When the (10-10) surface of 4H-SiC in P63mc (10.7 Å film, hydrogen-capped) is calculated with HSE06@PBE, the electron affinity is 2.0 eV. We ran DFT-LDA on V$_2$AlC MAX phase and found that its density of states within about 0.2 eV of the Fermi level is 0.578 states/eV per atom. When the (11-20) surface of Hg2Zn3S5 in R3m (7.8 Å film) is calculated with GGA-PBEsol, the calculated band gap is 1.5 eV. When HfZr$_2$Se$_6$ in P$\bar{3}$m1, trigonal is calculated with GGA-PBE, the calculated gap between filled and empty levels is 0.102 eV. When the (100) facet of Nb$_2$CN in Imm2, orthorhombic (film thickness 4.5 Å) is calculated with PET-OMat-S (machine-learned potential), the surface energy is 2.6 J/m². We ran GGA-PBE on the (001) facet of TiSe in Pnma, orthorhombic (film thickness 15.7 Å) and found that its surface energy is 1.1 J/m². As measured, CsH2AsO4 (Fdd2) has a volume of 15.72 Å³/atom (diffraction). When CsH$_2$AsO$_4$ in P2$_1$/m, monoclinic is calculated with GGA-PBE, the volume is 17 Å³ per atom. We ran GGA-PBEsol on a substitutional bismuth impurity at the cadmium site (next to 4 Te) in CdZnSeTe in P3m1, trigonal (1 out of 8) (remark: doubtful: the moment doesn't fit the electron count, so bands are partly filled on this k-mesh) and found that its net spin moment of the cell is 0.667 μB and its largest spin moment on one atom is 0.119 μB. When the (110) facet of Cd$_3$SSe$_2$ in Cmc2$_1$, orthorhombic (film thickness 8.5 Å) is calculated with LAK, the electron affinity is 4.1 eV. We ran GGA-PBEsol on the (11$\bar{2}$0) facet of KTiPBr in R3m, rhombohedral (film thickness 7.5 Å) (remark: doubtful: the cells may differ in a second way, such as a distortion that only some of them made, so their differences needn't come from the stated change) and found that its ionization energy is 2.5 eV. When the (11$\bar{2}$0) facet of AlBN$_2$ in R3m, rhombohedral (film thickness 11.4 Å) is calculated with r2SCAN meta-GGA (remark: doubtful: the cells may differ in a second way, such as a distortion that only some of them made, so their differences needn't come from the stated change), the electron affinity is 2.1 eV. When the (11$\bar{2}$0) facet of In$_4$GaAs$_2$Sb$_3$ in R3m, rhombohedral (film thickness 9.0 Å) is calculated with LAK (remark: doubtful: it includes the strain energy of another functional's geometry), the surface energy is 0.4 J/m². We ran RPBE on the (11$\bar{2}$0) facet of NiFe in P$\bar{6}$m2, hexagonal (film thickness 7.4 Å) and found that its density of states within about 0.2 eV of the Fermi level is 1.038 states/eV per atom, its spin polarisation near the Fermi level is -64.93 % and its largest spin moment on one atom is 3.067 μB. We ran rev-vdW-DF2 on a two-dimensional (2D) nanosheet of PbGa$_2$GeTe$_2$ in C2/m, monoclinic (layer number N = 1) and found that its calculated band gap is 0.0 eV. We ran GGA-PBEsol on a substitutional zirconium impurity at the hafnium site in HfFe$_2$ in Fd$\bar{3}$m, cubic (1 out of 8) and found that its density of states within about 0.4 eV of the Fermi level is 0.888 states/eV per atom, its spin polarisation near the Fermi level is -9.45 %, its net spin moment of the cell is 24.35 μB and its largest spin moment on one atom is 1.755 μB. We ran r2SCAN meta-GGA on B$_4$N$_3$P in Cm, monoclinic and found that its shortest distance between two atoms is 1.560 Å. When a (010) surface slab of Fe$_3$Co (roughly 8 Å in thickness, a {110} face of the cubic parent, outermost cobalt substituted with manganese) is calculated with r2SCAN meta-GGA, the magnetic moment is 2.8 μB per atom. When bulk CdCl2 (R-3m) is measured, the band gap is 6.4 eV (single crystal, near-normal-incidence reflectance). We ran rev-vdW-DF2 on a two-dimensional (2D) nanosheet of CdCl$_2$ in R$\bar{3}$m, rhombohedral (4 monolayers) and found that its calculated band gap is 3.4 eV. In the lab, V2O3 (phase not stated) shows a band gap of 0.6 eV (approximate, insulating phase below about 150 K). When karelianite (V$_2$O$_3$) is calculated with PBEsol+U, the calculated band gap is 0.0 eV. When a substitutional tin impurity at the antimony site in ScGeSbTe$_4$ in R3m, rhombohedral (1 out of 4) is calculated with MACE-MPA-0 (machine-learned potential) (remark: doubtful: it includes the strain energy of another functional's geometry), the substitution energy is -0.6 eV. We ran PET-OMAD-S (machine-learned potential) on the (001) facet of rock-salt TiN (film thickness 10.5 Å) and found that its surface energy is 1.4 J/m². When SiGe7 in P-43m is calculated with MACE-MPA-0 (machine-learned potential), the volume is 23 Å³ per atom. When the point defect Zn(Ga) in Al2GaInN4 in No. 156 (1/4 substitution) is calculated with GGA-PBEsol, the lattice constant a is 3.219 Å, the lattice constant c is 10.61 Å, the mean distance from the doped site to its 4 nearest neighbours is 2.021 Å and the change in volume per atom is 0.186 %. We ran r2SCAN meta-GGA on the (11$\bar{2}$0) facet of InAl$_2$BSb$_4$ in R3m, rhombohedral (film thickness 8.4 Å) and found that its electron affinity is 4.1 eV. When a substitutional nitrogen impurity at the arsenic site (site 1 of 5) in In$_4$GaAs$_5$ in Cm, monoclinic (1 out of 15) is calculated with PBE+D3(BJ) (remark: doubtful: it includes the strain energy of another functional's geometry), the substitution energy is 1.0 eV. When a neutral missing phosphorus atom (site 3 of 8) in In$_3$GaP$_4$ in P3m1, trigonal (48 atoms per supercell) is calculated with GGA-PBEsol (remark: doubtful: the moment doesn't fit the electron count, so bands are partly filled on this k-mesh), the net spin moment of the cell is 0.556 μB and the largest spin moment on one atom is 0.069 μB. We ran GGA-PBEsol on Cs$_3$CuO in P6$_3$/mmc, hexagonal and found that its lattice constant a is 7.764 Å and its lattice constant c is 6.975 Å. When GeSb$_2$SeTe$_3$ in R3m, rhombohedral is calculated with rVV10, the hole mass (harmonic mean over directions) is 0.181 m_e. When a (100) surface slab of Y$_3$Au$_2$ (~8 Å thick, outermost Au replaced by Cu) is calculated with GGA-PBEsol, the density of states within about 0.2 eV of the Fermi level is 1.278 states/eV per atom. When TiTa$_2$W$_3$ in P2/m, monoclinic is calculated with EAM (force field), the shear modulus (Hill average) is 98.15 GPa, the Young's modulus (Hill average) is 256.4 GPa, the Poisson's ratio (Hill average) is 0.306, the longitudinal speed of sound in a polycrystal is 4.702 km/s, the transverse speed of sound in a polycrystal is 2.486 km/s and the elastic Debye temperature is 323.4 K. When a two-dimensional (2D) nanosheet of Bi$_2$Se$_3$ is calculated with PBEsol+D3(BJ), the calculated widest gap near the Fermi level is 0.792 eV and the calculated gap between filled and empty levels is 0.792 eV. In the lab, the (110) surface of GaAs (F-43m) shows an ionisation energy of 5.49 eV ((110) face, photothreshold). We ran PBE+D3(BJ) on the (110) facet of zinc-blende GaAs in F$\bar{4}$3m, cubic (film thickness 18.3 Å) and found that its ionization energy is 4.9 eV.